HSEsol run on Sn14Te13S (space group R-3) finished: volume = 30.4 Å³ per atom
DFT-r2SCAN run on Ag4ScSn3Te8 (space group R-3m), (10-17) surface finished: surface energy = 0.34 J/m²
the study of a defect (r²SCAN+rVV10, along one configuration coordinate) run on SbAs2I9 (space group P1), substitutional germanium on the arsenic site finished: room-temperature width of the acceptor's emission band = 0.33 eV, defect's Huang-Rhys factor = 24.2
DFT-HSE06 run on lanthanum manganese silicide LaMnSi (space group P4/nmm) finished: largest atomic moment = 4.16 μB, magnetisation = 0.00 T, lead of parallel spins over the best other order = -82 meV per magnetic atom [experiment: ordered moment = 3.27 μB (powder, for Mn, 1.4 K, neutron diffraction), saturation moment per atom = 0.08 μB (PbFCl type)]
DFT-r2SCAN run on ZrNi4In intermetallic (space group F-43m) (remark: the magnetic order is undecided) finished: largest atomic moment = 0.07 μB, magnetisation = 0.03 T, size of the spin polarisation at Fermi level = 19 %, lead of parallel spins over the best other order = 0.0 meV per magnetic atom
DFT-r2SCAN run on Ti2FeCo3GaGe (space group Cmme) finished: shear modulus = 107 GPa, Young's modulus = 268 GPa
DFT-HSE06 run on CdBeSi2N4 (space group I-4) finished: calculated least direct gap = 4.97 eV, calculated band gap with spin-orbit coupling = 4.44 eV, density = 4.83 g/cm³, energy above competing phases = 213 meV/atom
r²SCAN, against HSE06's band edges run on Mg3B2N4 (space group I213), substitutional lithium on the magnesium site finished: defect's acceptor level, above the valence-band top = 1.86 eV, defect's deepest level, from the nearer band edge = 1.86 eV
r²SCAN+rVV10 run on beryllium cadmium zinc phosphide BeCdZn2P8 (space group C2) finished: net magnetic moment = 0.00 μB per atom
DFT-r2SCAN run on RaAcS2 (space group I41/amd) finished: shear modulus = 30 GPa, Young's modulus = 76 GPa
r²SCAN+rVV10 run on YInS2 (space group P63/mmc) finished: bulk modulus = 48 GPa
r²SCAN+rVV10 run on PdCu2Be3 intermetallic (space group P-3m1) finished: density = 7.14 g/cm³, energy above competing phases = 22 meV/atom, cohesive energy = 4.30 eV/atom, states at Fermi level = 0.27 per eV per atom
DFT-r2SCAN run on Ru2ZrAl intermetallic (space group Fm-3m) finished: density = 8.69 g/cm³, energy above competing phases = 3 meV/atom, cohesive energy = 6.21 eV/atom, states at Fermi level = 0.82 per eV per atom
r²SCAN+rVV10 run on K2PbSnBr2Cl4 (space group P1) finished: bulk modulus = 18 GPa
DFT-HSE06 run on ZnInGaP4H4 (space group P-421m) finished: volume = 19.3 Å³ per atom
DFT-r2SCAN run on NiPd4Pt2 intermetallic (space group I4/mmm) finished: bulk modulus = 208 GPa